Simulation summary

r²SCAN+D3(BJ) run on HfSSe in P21/m, tellurium substituting for sulfur, 1 of 8 replaced finished: lattice constant a = 6.189 Å, lattice constant b = 3.702 Å, lattice constant c = 6.408 Å, mean distance from the doped site to its 3 nearest neighbours = 2.860 Å, change in volume per atom = 2.809 %
PBE run on MgAl3B8 in P6/mmm, In substituting for Mg, 1 in 4 finished: lattice constant a = 3.032 Å, lattice constant c = 13.43 Å, mean distance from the doped site to its 12 nearest neighbours = 2.564 Å, change in volume per atom = 1.415 %
r2SCAN run on ferruccite (NaBF4) finished: lattice constant a = 6.730 Å, lattice constant b = 6.050 Å, lattice constant c = 6.729 Å, density = 2.662 g/cm³, mean distance to the nearest neighbour = 1.549 Å, shortest distance between two atoms = 1.405 Å [experiment: a = 6.842, b = 6.272, c = 6.795 Å (293 K, synchrotron powder XRD, on the paper's own axes), density = 2.47 g/cm³ (orthorhombic, 293 K)]
PBEsol run on SiGe in Iba2, arsenic substituting for silicon, 6.25% As substitution finished: lattice constant a = 6.783 Å, lattice constant b = 6.786 Å, lattice constant c = 6.789 Å, mean distance from the doped site to its 4 nearest neighbours = 2.496 Å, change in volume per atom = 0.706 %
r²SCAN+D3(BJ) run on HfSn2S5Se in P3m1 finished: lattice constant a = 3.673 Å, lattice constant c = 17.91 Å
PBEsol run on shandite-type Ni3Tl2S2, chlorine substituting for sulfur, 12.5% Cl substitution finished: lattice constant a = 5.435 Å, lattice constant c = 13.72 Å, mean distance from the doped site to its 3 nearest neighbours = 2.223 Å, change in volume per atom = 0.723 %
PBE run on LiAuS in Fddd finished: lattice constant a = 9.014 Å, lattice constant b = 9.147 Å, lattice constant c = 11.30 Å [experiment: a = 8.925, b = 8.969, c = 11.206 Å (153 K, diffraction, on the paper's own axes)]
PBEsol run on Ge3Si3C2 in R3m finished: lattice constant a = 3.482 Å, lattice constant c = 35.84 Å
r²SCAN+rVV10 run on Ge4S2SeTe in Pm finished: lattice constant a = 4.587 Å, lattice constant b = 3.792 Å, lattice constant c = 10.89 Å
PBE run on La2Pd3IrGe4 in P4mm, zinc substituting for germanium (next to 2 Ir and 2 Pd), 25% Zn substitution finished: lattice constant a = 4.401 Å, lattice constant c = 10.14 Å, mean distance from the doped site to its 4 nearest neighbours = 2.549 Å, change in volume per atom = -0.137 %
PBEsol run on WC in Fm-3m finished: lattice constant a = 4.346 Å, density = 15.85 g/cm³, mean distance to the nearest neighbour = 2.173 Å, mean distance from W to its 6 nearest neighbours = 2.173 Å [experiment: a = 4.22 Å (cubic, powder, X-ray diffraction); WC (P-6m2): density = 15.6 g/cm³ (298 K)]
PBE run on B2 CoGa in Pm-3m, copper substituting for gallium, 1 of 16 replaced finished: lattice constant a = 2.878 Å, mean distance from the doped site to its 8 nearest neighbours = 2.524 Å, change in volume per atom = -0.452 %